{"formula": "tetragonal TaO2F", "sg": "P4_2/mmc, tetragonal", "case": "ε_biax = +3% in the (001) plane", "xc": "HSE06@PBE", "computed band gap [eV]": 3.73, "experiment": "unstrained TaO2F (Pm-3m): optical gap 4.1 eV (powder, diffuse reflectance)"}
{"formula": "BaFe2GeO6", "sg": "Cc", "xc": "r²SCAN", "net magnetization [Bohr magnetons per atom]": 0.00}
{"formula": "monoclinic CoCr2MnB2", "sg": "Cm, monoclinic", "xc": "GGA-PBE", "computed band gap [eV]": 0.00}
{"formula": "rhombohedral Bi3SbTe6", "sg": "R3m, rhombohedral", "case": "ε_biax = -1.6% in the (0001) plane", "xc": "PBE+D3(BJ)", "relative change in the (0001) interplanar spacing [%]": 1.729}
{"formula": "orthorhombic CuMgP", "sg": "Pnma, orthorhombic", "case": "ε_biax = -1% in the (100) plane", "xc": "GGA-PBEsol", "computed band gap [eV]": 0.00}
{"formula": "PbTiO3", "sg": "Amm2", "case": "+1.5% biaxial strain in the (001) plane", "xc": "GLLB-SC", "computed band gap [eV]": 3.71}
{"formula": "Sc2AlInN4", "sg": "Imma", "case": "Imma order with 62% unlike pairs", "xc": "GGA-PBEsol", "directional harmonic mean hole mass ⟨1/m_h*⟩⁻¹ [m_0]": 0.531, "energy relative to the P2/m ordering [meV per atom]": 17.09}
{"formula": "hexagonal ordered W0.5Mo0.5Se2", "sg": "P-6m2, hexagonal", "xc": "r2SCAN+rVV10", "computed direct band gap [eV]": 1.424, "experiment": "W0.5Mo0.5Se2 (alloy, P63/mmc): smallest direct gap 1.56 eV (optical absorption at room temperature)"}
{"formula": "rhombohedral VZrN2", "sg": "R-3m, rhombohedral", "case": "pressure: 2 GPa", "xc": "GGA-PBEsol", "cell volume per atom [A^3/atom]": 10.0}
{"formula": "monoclinic ordered WS1.75Se0.25", "sg": "Pm, monoclinic", "case": "ε_biax = -1.6% in the (001) plane", "xc": "HSE06@PBE", "computed band gap [eV]": 1.35}
{"formula": "orthorhombic Al8CuRh2Nb", "sg": "Cmmm, orthorhombic", "xc": "MACE-MPA-0 (machine-learned potential)", "ΔE_f [eV per atom]": -0.33}
{"formula": "tetragonal VInSrO4", "sg": "I4mm, tetragonal", "case": "pressure: 5 GPa", "xc": "GGA-PBEsol", "cell volume per atom [A^3/atom]": 12.4}
{"formula": "LaCuOSe", "sg": "P4/nmm", "xc": "GGA-PBEsol", "cell volume per atom [A^3/atom]": 17.4, "experiment": "volume 18.19 Å³/atom (diffraction)"}
{"formula": "tetragonal NbGaPb2O6", "sg": "P4/mmm, tetragonal", "case": "ε_biax = -0.5% in the (100) plane", "xc": "GGA-PBEsol", "cell length c [Å]": 7.896, "volumetric mass density [g/cm3]": 8.983, "avg. NN distance r_NN [Å]": 2.103, "min. O–1NN distance [Å]": 1.959, "distance from O to its farthest first-shell neighbor [Å]": 1.993, "relative change in the (100) interplanar spacing [%]": 0.369}
{"formula": "tetragonal NbScSr2O6", "sg": "I4/m, tetragonal", "case": "uniaxial strain ∥ [100]: +1.5%", "xc": "WC", "remark": "doubtful: the result may have an error that comes from the set-up or the analysis", "average electron effective mass [m_0]": 0.76}
{"formula": "tetragonal SnKO3", "sg": "P4mm, tetragonal", "case": "+1.8% shear deformation between [100] and [001]", "xc": "r²SCAN", "electronic density of states near the Fermi level (within about 0.2 eV) [states/eV per atom]": 0.990, "E_strain [meV per atom]": 0.419, "τ [GPa]": 0.456}
{"formula": "orthorhombic Ti2HfBa3O9", "sg": "Cmmm, orthorhombic", "case": "uniaxial strain ∥ [100]: -1%", "xc": "GGA-PBE", "cell volume per atom [A^3/atom]": 13.6}
{"formula": "tetragonal NiCo2Ir", "sg": "P4/mmm, tetragonal", "case": "pressure: 8 GPa", "xc": "WC", "net magnetization [Bohr magnetons per atom]": 0.93}
{"formula": "alpha-GeSe", "sg": "Pnma, orthorhombic", "case": "uniaxial strain ∥ [001]: -4.5%", "xc": "MS2", "computed direct band gap [eV]": 0.741, "experiment": "unstrained GeSe (Pnma): smallest direct gap 1.15 eV (single crystal, room-temperature absorption)"}
{"formula": "cubic MgLi6F8", "sg": "Fm-3m, cubic", "xc": "PET-MAD-S 1.6 (machine-learned potential)", "ΔE_f [eV per atom]": -3.29}
{"formula": "SrCaO2", "sg": "P-6m2", "case": "-1% uniaxial strain along [1-100]", "xc": "GGA-PBEsol", "cell volume per atom [A^3/atom]": 15.0}
{"formula": "SnTiZrS6", "case": "nanosheet, in the ZrTiSnSe6 lattice", "xc": "GGA-PBE", "ionisation energy [eV]": 6.60}
{"formula": "orthorhombic ordered Ge0.5Si0.5O2", "sg": "Cmmm, orthorhombic", "case": "uniaxial strain ∥ [100]: -2%", "xc": "GGA-PBEsol", "E_strain [meV per atom]": 5.872, "uniaxial tensile stress (negative in compression) [GPa]": -10.62}
{"formula": "trigonal PbGeP2", "sg": "P3m1, trigonal", "xc": "PBE0", "computed band gap [eV]": 1.36}